DFT results

tetragonal Sr2Nd4Y2Bi4O6Te (I4mm) | r2SCAN meta-GGA | formation energy from the elements: -2.5 eV per atom
trigonal Bi3Rh3O11 (P-3m1) | r2SCAN meta-GGA | formation energy from the elements: -1.0 eV per atom
monoclinic K3NbO4 (P2/c) | r2SCAN+rVV10 | formation energy from the elements: -2.4 eV per atom
orthorhombic manganese silicon nitride (Pca2_1) | r2SCAN meta-GGA | formation energy from the elements: -1.0 eV per atom
tetragonal vanadium antimonate (I4_1/amd) | r2SCAN+rVV10 | formation energy from the elements: -2.0 eV per atom
orthorhombic BaAu2GeS4 (I222) | r2SCAN meta-GGA | formation energy from the elements: -0.9 eV per atom
tetragonal Zr3Al2 (P4_2/mnm) | GGA-PBEsol | formation energy from the elements: -0.4 eV per atom; vs measured: formation enthalpy -245 kJ/mol (tetragonal Al2Zr3 type (tP20), 298 K, solution calorimetry in liquid Al)
monoclinic TiSi5O12 (C2) | r2SCAN meta-GGA | formation energy from the elements: -3.0 eV per atom